Computed values

InGa5P6 (P1), As substituting for P (site 5 of 6), 1 in 12 by PBE => computed maximum bandgap in the neighbourhood of the Fermi energy 1.001 eV, computed E_LUMO − E_HOMO 1.001 eV
orthorhombic TiNbO4(010) slab (Cmmm), 10.1 Å film by PBE (remark: doubtful: it includes the strain energy of another functional's geometry) => surface energy per unit area 0.51 J/m²
hexagonal ordered Hf0.5Zr0.5N(11-20) slab (P-6m2), 4.7 Å film by LDA => surface energy per unit area 3.04 J/m²
Heusler TiFe2Sn by PBEsol => cell volume per atom 13.3 Å³/atom [experiment: volume = 13.96 Å³/atom (diffraction)]
orthorhombic Pb2OFCl(110) slab (Cmme), 8.0 Å film by PBE => mean nearest-neighbour distance 2.400 Å, slab thickness between the outermost nuclei 5.982 Å, closest atom–atom distance 2.133 Å
monoclinic ordered Zr0.5Ti0.5H2 (C2/m), tungsten replacing zirconium, 1 in 4 by vdW-DF-C09 (remark: doubtful: it includes the strain energy of another functional's geometry) => energy of substitution 2.52 eV
tetragonal MnFePdNi(110) slab (P4mm), 3.8 Å film by r²SCAN => density of electronic states g(E) within roughly 0.2 eV on either side of the Fermi level 0.736 states/eV per atom, degree of spin polarisation around EF -59.01 %, maximum site-projected spin moment 4.108 Bohr magnetons
hexagonal AgAu (P63/mmc) by PBE (remark: doubtful: it includes the strain energy of another functional's geometry) => mixing enthalpy (reference states: Au and Ag, both in space group P63/mmc) -44.55 meV/atom
tetragonal BaCuZnAs2 (I-4m2), hafnium replacing barium, 1 in 5 by optB88-vdW => density of electronic states g(E) within roughly 0.4 eV on either side of the Fermi level 0.300 states/eV per atom
tetragonal BaSrZr2O6 (I-42m), tantalum replacing zirconium, 1 in 8 by r2SCAN+D3(BJ)-ATM (remark: doubtful) => total spin moment per cell 0.259 Bohr magnetons, maximum site-projected spin moment 0.037 Bohr magnetons
rhombohedral Na4HgP2 (R-3m), germanium replacing phosphorus, 1 in 8 by PBEsol (remark: doubtful: the moment doesn't fit the electron count, so bands are partly filled on this k-mesh) => total spin moment per cell 0.778 Bohr magnetons, maximum site-projected spin moment 0.129 Bohr magnetons
trigonal Hf2P2S(10-11) slab (P-3m1), 6.2 Å film by PBE => computed minimum direct band gap 0.562 eV
trigonal ordered WS1.5Te0.5 (P-3m1), indium replacing tungsten (next to 6 S), 8.33% In by PBE+D3(BJ) (remark: doubtful) => total spin moment per cell 0.202 Bohr magnetons, maximum site-projected spin moment 0.064 Bohr magnetons
monoclinic titanium orthosilicate (C2) by PBE => mean Ti–neighbor distance (4 nearest neighbors) 1.815 Å
orthorhombic Y2Re4SiGeC2 (Amm2) by PET-OMat-S (machine-learned potential) => VRH shear modulus G 71.43 GPa, Young's modulus (Voigt–Reuss–Hill average) 191.3 GPa, highest Γ-point phonon frequency of the simulation cell 865.3 cm^-1, Poisson's ratio (Hill) 0.339, polycrystalline longitudinal sound velocity 5.194 km s⁻¹, transverse wave speed cT in a polycrystalline solid 2.564 km s⁻¹
hcp osmium, neutral osmium vacancy, under +1.5% of biaxial strain in the (0001) plane, 36-atom cell, from the pure elements by PET-OMat-S (machine-learned potential) => E_form 3.09 eV
trigonal W2Mo2Se7Te (P3m1), neutral interstitial hydrogen atom, 36-atom cell by PBE+D3(BJ) (remark: doubtful) => total spin moment per cell 0.187 Bohr magnetons, maximum site-projected spin moment 0.030 Bohr magnetons
monoclinic TiSiN2O (P21) by PBE+U => bulk modulus B 86 GPa
RbYS2 (R-3m), neutral S vacancy, 28-atom cell by optB88-vdW => computed maximum bandgap in the neighbourhood of the Fermi energy 1.959 eV, computed E_LUMO − E_HOMO 0.000 eV [experiment: RbYS2 (R-3m): band gap = 4.04 eV (doped, band edge in photoluminescence excitation)]
orthorhombic TiWSi4(110) slab (F222), 6.1 Å film by PBEsol => density of electronic states g(E) within roughly 0.2 eV on either side of the Fermi level 0.618 states/eV per atom
ordered GaP0.5Sb0.5, (11-20) film, about 8 Å thick ({110} on the underlying cubic axes), with As for the outermost Sb by HSE06 => computed minimum direct band gap 1.859 eV
tetragonal AgIr (P4/mmm) by LAK (remark: doubtful: the cell and its end members may not have kept one structure) => mixing enthalpy (reference states: Ir and Ag, both in space group Fm-3m) 462.4 meV/atom
cubic CsKS(110) slab (F-43m), 5.5 Å film by HSE06@PBE => electron affinity (EA) 1.16 eV
monoclinic PbGe9 (Cm) by GFN1-xTB (tight binding) => density of electronic states g(E) within roughly 0.4 eV on either side of the Fermi level 0.107 states/eV per atom
L21 Co2FeSi, manganese replacing iron, 1 in 8 by PBEsol => total spin moment per cell 42.68 Bohr magnetons, maximum site-projected spin moment 3.054 Bohr magnetons
hexagonal Ni2AsBi(11-20) slab (P-6m2), 5.7 Å film by PBE => density of electronic states g(E) within roughly 0.2 eV on either side of the Fermi level 0.806 states/eV per atom
rhombohedral Li3Ga2(0001) slab (R-3m), 18.4 Å film by PET-OMat-S (machine-learned potential) => surface energy per unit area 1.65 J/m²
Al2AsP (Cm) by PET-OMat-S (machine-learned potential) => VRH shear modulus G 42.94 GPa, Young's modulus (Voigt–Reuss–Hill average) 108.1 GPa, highest Γ-point phonon frequency of the simulation cell 407.6 cm^-1, energy of mixing ΔE_mix (reference states: AlAs and AlP, both in space group P63mc) 6.622 meV/atom, Poisson's ratio (Hill) 0.258, HV (empirical estimate) 6.485 GPa
Cs2MgCdBr6 (P-3m1), (10-10) surface, 13.1 Å film by PBEsol => valence band maximum below the vacuum level 5.82 eV
alpha-cadmium indium selenide, neutral vacancy on the cadmium sublattice, 28-atom cell, from the pure elements by MACE-MPA-0 (machine-learned potential) => E_form 2.62 eV
Co2NiSi6 (Immm), (100) surface, 3.8 Å film by PBE => density of electronic states g(E) within roughly 0.2 eV on either side of the Fermi level 0.532 states/eV per atom
Ca2CuO2Br2, neutral vacancy on the calcium sublattice in a sheet, 28-atom cell, from the pure elements by PBE+D4 (remark: doubtful: it includes the strain energy of another functional's geometry) => E_form 5.89 eV